With evGW@r²SCAN, we obtain for Cu2SiS2Te in Imm2 a calculated smallest direct gap of 1.603 eV.
With PBEsol, we obtain for rhombohedral lanthanum aluminum oxide an energy of formation of -3.42 eV per atom. Measurements on it find a formation enthalpy of -3588 kJ/mol for La2Al2O6 (298 K).
Calculations on PdCu4Mg3Zn in Fmm2 with optB86b-vdW yield a density of states within about 0.2 eV of the Fermi level of 0.312 states/eV per atom.
With PBEsol, we obtain for Hf3Ir4Si4 in Immm a density of states within about 0.4 eV of the Fermi level of 0.432 states/eV per atom.
With TM, we obtain for FePd6Ru in P4/mmm a net moment of 0.69 μB per atom.
Calculations on MoPt4Ni3 in I4/mmm (at 6 GPa) with r2SCAN yield a density of states within about 0.2 eV of the Fermi level of 1.241 states/eV per atom.
With PBEsol, we obtain for LaMnSbO6 in P312 a mean electron mass of 1.12 electron masses.
Calculations on AgCo3Al4 in P4/mmm with SCAN (remark: doubtful: it includes the strain energy of another functional's geometry) yield an energy of formation of -0.53 eV per atom.
With r2SCAN, we obtain for YbHg2P2 in P-3m1 a shear modulus (Hill average) of 25.61 GPa, a Young's modulus (Hill average) of 67.69 GPa, an elastic constant C11 of 119.2 GPa, an elastic constant C12 of 49.33 GPa, an elastic constant C13 of 38.48 GPa and an elastic constant C33 of 87.44 GPa.
With HSE06, we obtain for CsCuF6 in R-3 (+1% biaxial strain in the (10-10) plane) a mean electron mass of 3.48 electron masses.
Calculations on V4Ir4Zn3Cu in I4mm with r²SCAN-L yield a calculated band gap of 0.00 eV.
With LDA, we obtain for ZnSnS3 in R-3 a hole mass (harmonic mean over directions) of 0.524 m_e.
With HSE06, we obtain for Sr2CoB2O6 in C2/m a largest spin moment on one atom of 2.739 μB.
Calculations on TaMo in Pm-3m with HSE06 yield a density of states within about 0.2 eV of the Fermi level of 0.582 states/eV per atom and a mean Fermi velocity of 8.175 10⁵ m/s.
Calculations on vanadium(III) chloride in C2/c (at 2 GPa) with HSE06+D3(BJ) yield a calculated band gap of 2.46 eV. Experiment gives VCl3 (R-3) a band gap of 2.08 eV (film, 1 layer, 4.3 K, scanning tunnelling spectroscopy).
Calculations on TaTcIrGa in P4_2/mmc with PBEsol yield a calculated band gap of 0.00 eV.
Calculations on Nb2MoIrO8 in Imm2 with LAK (remark: doubtful: it includes the strain energy of another functional's geometry) yield an energy of formation of -2.21 eV per atom.
With LDA, we obtain for IrPtNi3Al5 in P4mm (+2.4% biaxial strain in the (001) plane) a calculated band gap of 0.00 eV.
Calculations on Ag2BiGaSe4 in P1 (P1 order) with PBEsol yield a density of states within about 0.4 eV of the Fermi level of 0.239 states/eV per atom and an energy relative to the C2/m order of 2.318 meV/atom.
Calculations on MgHg3S4 in R3m with TASK yield a calculated band gap of 0.93 eV.
Calculations on Co3Ni2Si5 in C2/m with PBEsol yield an energy of formation of -0.49 eV per atom.
With r2SCAN, we obtain for In2GaB2N5 in R3m a volume of 10.8 Å³ per atom.
Calculations on ZrVS2Se2 in P-6m2 with HSE06+D3(BJ) yield a calculated band gap of 0.00 eV.
With SevenNet-0 (machine-learned potential), we obtain for ScPtAu7 in Imm2 (remark: without LO-TO splitting) a top optical phonon of 191 cm⁻¹.
Calculations on Sb2S2Se in R3m with r²SCAN+D3(BJ) yield a calculated smallest direct gap of 0.479 eV. When Sb2S2Se (alloy, Pnma) is measured, the band gap is 1.42 eV (film, optical transmission).
With SevenNet-0 (machine-learned potential), we obtain for YAg5 in C2/m a volume of 20.0 Å³ per atom.
With MACE-MPA-0 (machine-learned potential), we obtain for MgCdHg2Te4 in I-4m2 an elastic constant C44 of 10.39 GPa, a Poisson's ratio (Hill average) of 0.331, a longitudinal speed of sound in a polycrystal of 2.641 km/s, a transverse speed of sound in a polycrystal of 1.329 km/s and an elastic Debye temperature of 143.6 K.
With BEEF-vdW, we obtain for BaScIrO6 in P312 an energy of formation of -1.97 eV per atom.
With SOGGA, we obtain for Au2HfSe3 in C2/m (remark: doubtful: it includes the strain energy of another functional's geometry) an energy of formation of -0.53 eV per atom.
With LDA (VWN), we obtain for Sc3Rh2Pt in P4/mmm (-1% biaxial strain in the (001) plane) (remark: doubtful: the k-mesh, or the interpolation on it, may be too coarse) a density of states within about 0.2 eV of the Fermi level of 0.443 states/eV per atom.
Calculations on CoRh3Cu4Al8 in Imm2 (+1.5% biaxial strain in the (001) plane) with r2SCAN yield a lattice constant a of 5.128 Å, a lattice constant b of 8.137 Å, a lattice constant c of 10.14 Å, a density of 6.578 g/cm³, a mean distance to the nearest neighbour of 2.515 Å and a shortest distance from Cu to its first shell of neighbours of 2.514 Å.
Calculations on NiFe3O6 in Cmmm with r²SCAN+rVV10 (remark: not the ground state) yield a net moment of 0.80 μB per atom.